DFT results

r²SCAN predicts that a (100)-oriented surface of As4Hf5 (Cmce, no. 64) has an E_vac − E_F of 4.23 eV.
HSE gives IInSn2Te2 (Cmcm, no. 63) a calculated E_g^dir of 0.33 eV.
r²SCAN+U predicts that the (110) surface of MoTeO6 (C2/c) (on: cation) has an E_ad of NH3 on a metal(loid) cation of -1.75 eV.
r²SCAN predicts that Mn4Ni7Ge6 (Im-3m) has a ρ of 7.90 g/cm^3, an E_hull (compound itself excluded from the hull) of 28 meV per atom, a cohesive energy E_c of 4.33 eV/atom and a DOS at the Fermi level of 0.37 per eV per atom.
r²SCAN+rVV10 predicts that AuCo2Se4 (Fd-3m, no. 227) has an E_f of -0.27 eV/atom.
r²SCAN+rVV10 gives In17N12 (P-4m2, no. 115) a magnetization M of 0.00 Bohr magnetons per atom.
r²SCAN+U ΔSCF, scaled to measurement gives lanthanum beryllate (C2/c, no. 15) a predicted lowest Ce³⁺ 4f → 5d excitation energy of 3.59 eV.
the study of a defect (r²SCAN, against HSE06's band edges, with one trapped carrier's self-interaction removed) gives a sodium-on-calcium substitution (Na_Ca) in CaGeN2 (I-42d, no. 122) a mid-gap defect formation energy in the most favourable chemical-potential limit of 0.41 eV.
r²SCAN+rVV10 gives fcc lanthanum an average volume per atom of 35.6 Å³/atom. Experimentally, it has a volume of 37.30 Å³/atom (diffraction).
HSE predicts that CuLiS3Si (P4_2/mnm, no. 136) has a calculated E_g^dir of 3.18 eV.
r²SCAN gives ScNb5C6 (C2/m) a magnetization M of 0.00 Bohr magnetons per atom.
r²SCAN predicts that BiCuO3 (R3c, no. 161) has an E_f of -0.92 eV/atom.